Calculated properties

According to vdW-DF-cx, NbHfSe2Te2 (#12) ((100) plane strained biaxially by +1%) has a theoretical energy band gap of 0.00 eV.

According to MS-B86bl, AuPdSrAsSb (#129) has a theoretical energy band gap of 0.00 eV.

According to hybrid DFT (HSE06), the lead molybdenum fluoride PbMoF6 (#149) has a theoretical energy band gap of 2.08 eV.

At the optPBE-vdW level, Pt2NiAuAl6 intermetallic (#156) shows a theoretical energy band gap of 0.00 eV.

At the hybrid DFT (HSE06) level, the lanthanum scandium indium oxide La4Sc3InO12 (#2) shows a theoretical energy band gap of 5.99 eV.

According to DFT (r2SCAN), Ga3AlP3As (Pmm2) has a theoretical energy band gap of 1.72 eV.

According to GW (G0W0@r2SCAN), wolframite-type MoNiO4 (#13) has a theoretical energy band gap of 2.66 eV. Experimentally, it has a band gap of 1.7 eV (polycrystal, 295 K, optical reflectance edge).

At the HISS level, the barium iridium oxide Ba2IrO6 (#225) ((110) plane strained biaxially by +4.5%) shows a theoretical energy band gap of 0.00 eV.

At the MS1 level, the barium lanthanum magnesium sulfide BaLa2MgS5 (#140) shows a theoretical energy band gap of 1.92 eV.

According to evGW0@PBEsol, the tin oxide SnO2 (#12) has a theoretical energy band gap of 3.03 eV. Experiment gives SnO2 (tetragonal) a band gap of 3.6 eV (bulk value).

According to DD-r2SCANH, ordered AlP0.5As0.5 (#31) has a theoretical energy band gap of 2.54 eV.

According to hybrid DFT (HSE06), Sr2InBiO2Te3 (Cm) has a theoretical energy band gap of 0.79 eV.

At the hybrid DFT (HSE06) level, ReFe2Si3 (Cmmm) (on the lattice of MnFe2Si3) shows a theoretical energy band gap of 0.00 eV.

At the rev-vdW-DF2 level, CoFe3PdNi3 intermetallic (#44) shows a theoretical energy band gap of 0.00 eV.

According to hybrid DFT (HSE06), Lu2La2SiGeO (#65) has a theoretical energy band gap of 0.00 eV.

According to DFT (r2SCAN), HfIr6Sn intermetallic (#123) has a theoretical energy band gap of 0.00 eV.

At the HSE06+D3(BJ) level, C14H18Ag2Cl4As2 (C2/m) shows a theoretical energy band gap of 0.00 eV.

According to WC, the cesium barium iodide CsBaI3 (#63) has a theoretical energy band gap of 3.69 eV.

According to HSE06@PBE, the lead zinc sulfide PbZnS2 (#156) (at 2 GPa) has a theoretical energy band gap of 1.31 eV.

At the TPSSh level, C8H7BrO2 (#2) shows a theoretical energy band gap of 3.17 eV.

According to hybrid DFT (HSE06), the lanthanum aluminum titanium oxide LaAlTiO5 (#15) ((001) plane strained biaxially by -1.5%) has a theoretical energy band gap of 5.24 eV.

At the hybrid DFT (HSE06) level, LaHf intermetallic (#221) shows a theoretical energy band gap of 0.00 eV.

According to DFT-LDA, the cobalt palladium germanide Co5PdGe3 (#38) has a theoretical energy band gap of 0.00 eV.

At the r2SCAN+SOC level, Sr2PtAuGa12 intermetallic (#139) shows a theoretical energy band gap of 0.00 eV.

According to hybrid DFT (HSE06), the tantalum cobalt selenide TaCoSe5 (#63) (keeping the TaCoTe5 lattice) has a theoretical energy band gap of 0.00 eV.

According to DFT (PBEsol), Cu3VSe4 (Imm2) has a theoretical energy band gap of 0.00 eV.

At the MS1 level, TiNi2Si3 (I4/mmm) shows a theoretical energy band gap of 0.00 eV.

At the OFR2 level, TiPt3Al5 intermetallic (#44) (uniaxially strained by +1% along [100]) shows a theoretical energy band gap of 0.00 eV.

At the M05-2X level, the rubidium chromium vanadium chloride RbCrVCl6 (#163) shows a theoretical energy band gap of 5.53 eV.

At the DFT (PBEsol) level, the cobalt aluminum germanide Co5Al4Ge (#123) (ferromagnetic) shows a theoretical energy band gap of 0.00 eV.

According to DFT-LDA, C17H15NO4 (P1) (at 3 GPa) has a theoretical energy band gap of 2.16 eV.

At the PBEsol+U+SOC level, the gadolinium bismuth oxide Gd2BiO2 (#139) shows a theoretical energy band gap of 0.00 eV.